DFT results

K$_{2}$CoPdF$_{6}$ (P4/m) was studied in r2SCAN+U, where its computed band gap equals 1.9 eV. Within DD-r2SCANH with spin-orbit coupling, BaMgF$_{4}$ (Cmc2$_{1}$) is found to have a computed band gap of 12.6 eV. In the lab, BaMgF4 (Cmc21) shows an optical gap of 9.5 eV (absorption onset from transmission and excitation spectra). Within HSE, AgTaO3 (Cmcm) is found to have a computed band gap of 3.7 eV. Within r2SCAN+rVV10, HfSnO$_{3}$ (R3m) is found to have a computed band gap of 3.1 eV. Within r2SCAN+rVV10, Cs2SbICl6 (Fm-3m) is found to have a computed band gap of 0.3 eV. Li$_{4}$CoTiO$_{6}$ (P2/m) was studied in r2SCAN+U, where its computed band gap equals 2.0 eV. Er$_{4}$Sc$_{2}$O$_{9}$ (C2/m) was studied in r²SCAN (remark: 4f levels left out), where its computed band gap equals 4.3 eV. CaBePF (P4/nmm) was studied in HSE, where its computed band gap equals 2.0 eV. Sr5CaSn3 (Imm2) was studied in r²SCAN, where its computed band gap equals 0.7 eV. CuReN$_{2}$ (P6$_{3}$/mmc) was studied in HSE, where its computed band gap equals 1.3 eV. Fe$_{3}$Cr$_{8}$S$_{16}$ (P$\bar{4}$m2) was studied in r²SCAN, where its computed band gap equals 0.2 eV. KTa(BO$_{3}$)$_{2}$ (R$\bar{3}$m) was studied in HSE, where its computed band gap equals 4.6 eV. Within HSE, Mg$_{2}$ZnP$_{2}$ (P3m1) is found to have a computed band gap of 1.6 eV. KNbO3 (Pm-3m) was studied in HSE, where its computed band gap equals 2.8 eV. ferroelectric LiTaO$_{3}$ was studied in an optimally tuned hybrid with spin-orbit coupling, where its computed band gap equals 5.9 eV. Experimentally, LiTaO3 (R3c) has a band gap of 4.7 eV. Within HSE, Bi$_{2}$HgO$_{6}$ (P$\bar{3}$1m) is found to have a computed band gap of 0.5 eV. CsZn4P3 (P4/mmm) was studied in r²SCAN, where its computed band gap equals 0.4 eV. KNaNbOF$_{5}$ (Pna2$_{1}$) was studied in GW (G0W0@r2SCAN), where its computed band gap equals 8.8 eV. (AsBr3)2(As4O4Se2) (C2) was studied in HSE, where its computed band gap equals 3.2 eV. BaAg(CN)3 (P4/nmm) was studied in HSE, where its computed band gap equals 2.3 eV. Within HSE, RbBF$_{4}$ (F$\bar{4}$3m) is found to have a computed band gap of 9.4 eV. Cs$_{2}$LiInH$_{6}$ (R$\bar{3}$m) was studied in r²SCAN, where its computed band gap equals 2.0 eV. CaGeN$_{2}$ (Pna2$_{1}$) was studied in HSE, where its computed band gap equals 4.2 eV. K$_{2}$PdBr$_{4}$Cl$_{2}$ (I4/mmm) was studied in HSE, where its computed band gap equals 1.2 eV. Within GW (G0W0@r2SCAN), Mg3P2 (P-3m1) (start: r²SCAN) is found to have a computed band gap of 2.3 eV. When Mg3P2 (Ia-3) is measured, the band gap is 1.6 eV (approximate value). Cs$_{2}$RbCl$_{3}$ (P$\bar{3}$m1) was studied in DD-r2SCANH with spin-orbit coupling, where its computed band gap equals 8.5 eV. Within GGA-PBE, IrCu (P4/mmm) (no spin) is found to have a computed band gap of 0.0 eV. C14 Laves phase YTc$_{2}$ was studied in r²SCAN, where its computed band gap equals 0.0 eV. ScCoSn (Pnma) was studied in HSE, where its computed band gap equals 0.0 eV. Within HSE, Fe2NiBe4Si2 (Fddd) is found to have a computed band gap of 0.9 eV. Within HSE, La$_{3}$LuO$_{4}$Br$_{4}$ (P4mm) is found to have a computed band gap of 5.2 eV. Pd$_{3}$Se$_{5}$Cl (P$\bar{1}$) was studied in HSE, where its computed band gap equals 1.3 eV.